RuNbO4 (ruthenium niobium oxide) (#65) (+1.6% uniaxial strain along [100]) was studied in GGA-PBE, where its unit-cell parameter a equals 6.805 Å, its cell length b equals 6.750 Å, its c lattice constant equals 3.021 Å, its density equals 6.173 g/cc, its avg. NN distance r_NN equals 2.023 Å and its min. O–1NN distance equals 2.014 Å. Within r²SCAN, ordered Sn0.1Si0.4Ge0.5 (#82) (+1% uniaxial strain along [001]) is found to have a unit-cell parameter a of 8.906 Å, a c lattice constant of 5.712 Å, a density of 4.356 g/cc, an avg. NN distance r_NN of 2.426 Å, a min. Si–1NN distance of 2.402 Å and a longest Si bond length in the first coordination shell of 2.425 Å. PbCd2I6 (lead cadmium iodide) (#160) was studied in PBE+D3(BJ), where its unit-cell parameter a equals 4.323 Å, its c lattice constant equals 62.26 Å, its density equals 5.901 g/cc and its avg. NN distance r_NN equals 3.082 Å. Within GGA-PBE, VCoSi (vanadium cobalt silicide) (#62) is found to have a unit-cell parameter a of 5.958 Å, a cell length b of 3.552 Å, a c lattice constant of 6.826 Å, a density of 6.344 g/cc, an avg. NN distance r_NN of 2.334 Å and a min. Co–1NN distance of 2.244 Å. In experiments on it, a = 5.954, b = 3.596, c = 6.856 Å (293 K, diffraction, on the paper's own axes). Within GGA-PBEsol, Pb7Bi4Se13 (lead bismuth selenide) (#12) (-1% uniaxial strain along [100]) is found to have a unit-cell parameter a of 13.86 Å, a cell length b of 4.221 Å, a c lattice constant of 23.52 Å, a density of 8.052 g/cc, an avg. NN distance r_NN of 2.887 Å and a min. Se–1NN distance of 2.772 Å. In experiments on Pb7Bi4Se13 (C2/m), a = 13.991, b = 4.262, c = 23.432 Å (300 K, on the paper's own axes). In experiments on unstrained Pb7Bi4Se13 (monoclinic, C2/m), the density is 7.96 g/cm³ (single crystal, 298 K, X-ray density). Within GGA-PBEsol, YAlO3 (yttrium aluminum oxide) (#155) (at 2 GPa) is found to have a unit-cell parameter a of 5.321 Å, a c lattice constant of 13.69 Å, a density of 4.865 g/cc, an avg. NN distance r_NN of 1.999 Å, a min. Y–1NN distance of 2.126 Å and a longest Y bond length in the first coordination shell of 2.374 Å. When YAlO3 (Pnma) at ambient pressure is measured, the density is 5.37 g/cm³ (298 K, Ce-activated). Within GGA-PBEsol, the Cu-Ni-Sn compound Cu2NiSn (#38) is found to have a unit-cell parameter a of 4.251 Å, a cell length b of 5.433 Å, a c lattice constant of 9.212 Å, a density of 9.505 g/cc, an avg. NN distance r_NN of 2.565 Å and a min. Cu–1NN distance of 2.510 Å. Within GGA-PBE, CsCl-type RuZr is found to have a unit-cell parameter a of 3.265 Å, a density of 9.172 g/cc, an avg. NN distance r_NN of 2.828 Å, a min. Zr–1NN distance of 2.828 Å and a longest Zr bond length in the first coordination shell of 2.828 Å. Measurements on it find a = 3.253 Å (diffraction).